PbSiGe2 [P2] / r2SCAN / near-Fermi-level density of states (DOS, window half-width ≈ 0.2 eV) 0.405 states/eV per atom / mean Fermi speed 9.941 10⁵ m/s
Ga2AlSbN2As2 [P3m1] / r2SCAN+rVV10 (remark: doubtful: it includes the strain energy of another functional's geometry) / formation energy per atom -0.15 eV per atom
BaSnO2 [P4mm] / rev-vdW-DF2 / lowest ω_opt(Γ) (< 0 if imaginary) 125.4 cm⁻¹
WSeO6 [P4cc] / PBEsol / formation energy per atom -1.18 eV per atom
CrCuInAl [P4mm] / PET-OMat-S (machine-learned potential) (remark: not the ground state) / lowest ω_opt(Γ) (< 0 if imaginary) 103.4 cm⁻¹
V3Re [P4/mmm], on the lattice of Mo3Re / PBEsol / near-Fermi-level density of states (DOS, window half-width ≈ 0.2 eV) 1.293 states/eV per atom / mean Fermi speed 3.318 10⁵ m/s
ordered Hf0.25Ti0.25Zr0.5O2 [P-42m], +3% [001] uniaxial strain / PBE (remark: doubtful) / directional harmonic mean hole mass ⟨1/m_h*⟩⁻¹ 2.886 m₀
GeWO5 [Amm2] / PET-OMat-S (machine-learned potential) / lowest ω_opt(Γ) (< 0 if imaginary) 83.32 cm⁻¹
tetragonal KSbF6 [P42/mcm] / PBEsol (remark: doubtful) / directional harmonic mean hole mass ⟨1/m_h*⟩⁻¹ 6.364 m₀
ScLaO3 [C2/c] / PBEsol / cell volume per atom 13.1 Å^3/atom; vs measured: ScLaO3 (Pnma): volume 13.31 Å³/atom (diffraction)
Hf3Si3N8 [R3] / GLLB-SC / calculated minimum vertical band gap 4.963 eV
WSe2, sheet / HSE06@PBE / electron affinity χ 3.19 eV